{"formula": "AlH₅Na₂", "sg": "P4/mmm", "case": "biaxially strained by +3.6% in the (110) plane", "xc": "AM05", "hole effective mass m_h* harmonically averaged over directions [m_e]": 0.956, "E(ε) − E(0) [meV atom⁻¹]": 4.778, "average in-plane normal stress (+ tensile, − compressive) [GPa]": 1.644}
{"formula": "Na2H11PO8", "sg": "Pmn21", "case": "-1.5% uniaxial strain along [100]", "xc": "rVV10", "lowest optical-branch frequency at the BZ center (negative for an imaginary mode) [1/cm]": 54.41}
{"formula": "Hf₃N₆Ta₂W", "sg": "P3m1", "case": "+3% [11-20] uniaxial strain, lateral dimensions fixed", "xc": "DFT (r2SCAN)", "mean nearest-neighbour distance [Å]": 2.199, "smallest first-neighbour distance of nitrogen [Å]": 2.168, "longest N bond length in the first coordination shell [Å]": 2.363}
{"formula": "double perovskite Ba₂MoO₆Zn", "xc": "DFT (PBEsol)", "remark": "doubtful", "isotropic shear modulus μ (Hill approximation) [GPa]": 63.24, "E_VRH [GPa]": 165.2, "elastic modulus C11 [GPa]": 198.8, "elastic modulus C12 [GPa]": 113.6, "Hill-averaged Poisson ratio": 0.306, "longitudinal sound velocity v_l (polycrystalline) [km s⁻¹]": 5.796}
{"formula": "Al₅Mn", "sg": "P-62m", "xc": "SevenNet-0 (machine-learned potential)", "elastic modulus C44 [GPa]": 28.97, "Hill-averaged Poisson ratio": 0.337, "longitudinal sound velocity v_l (polycrystalline) [km s⁻¹]": 5.774, "polycrystalline transverse sound velocity [km s⁻¹]": 2.861, "Debye temperature (elastic) [K]": 388.5}
{"formula": "Ta2Ga", "sg": "I4/mmm", "xc": "DFT (r2SCAN)", "cell volume per atom [A^3/atom]": 17.0}
{"formula": "N₂Pt", "sg": "Pa-3", "case": "biaxially strained by -0.8% in the (001) plane", "xc": "DFT (r2SCAN)", "remark": "doubtful", "effective mass of electrons [m_e]": 0.62}
{"formula": "cubic NaO₃Ta", "sg": "Pm-3m", "xc": "DFT (r2SCAN)", "remark": "doubtful", "effective mass of electrons [m_e]": 0.42}
{"formula": "GaSiZr₄", "sg": "I422", "xc": "DFT (PBEsol)", "bulk modulus [GPa]": 124}
{"formula": "Ba₃CdO₄", "sg": "Cmmm", "xc": "DFT (r2SCAN)", "cell volume per atom [A^3/atom]": 19.5}
{"formula": "La2Mn2CSi2", "sg": "C2/m", "xc": "PET-OMat-S (machine-learned potential)", "E_form [eV per atom]": -0.57}
{"formula": "2H-MoTe2", "sg": "P63/mmc", "case": "+1.5% biaxial strain in the (11-20) plane", "xc": "vdW-DF3-opt2", "remark": "doubtful", "effective mass of electrons [m_e]": 0.54}
{"formula": "CoFePd₆", "sg": "P4/mmm", "case": "at 10 gigapascals", "xc": "DFT (PBEsol)", "a [Å]": 3.755, "c [Å]": 7.525, "density [g/cc]": 11.79, "mean nearest-neighbour distance [Å]": 2.655, "smallest first-neighbour distance of cobalt [Å]": 2.655, "longest Co bond length in the first coordination shell [Å]": 2.655}
{"formula": "hexagonal O₃W", "sg": "P6/mmm", "case": "biaxially strained by +2% in the (11-20) plane", "xc": "DFT (PBEsol)", "computed VBM–CBM gap [eV]": 0.51, "experiment": "O3W (P6/mmm): band gap 2.81 eV (nanostructure, UV-vis diffuse reflectance)"}
{"formula": "HfSSe₅Sn₂", "sg": "P3m1", "xc": "mTASK", "effective mass of electrons [m_e]": 0.43}
{"formula": "Fe2C", "sg": "I4/mcm", "xc": "PBEsol+DMFT", "max. long-lived d moment (PM state) [μB]": 0.796, "highest instantaneous on-site magnetic moment of the d electrons [μB]": 1.918, "mass enhancement m*/m": 2.126}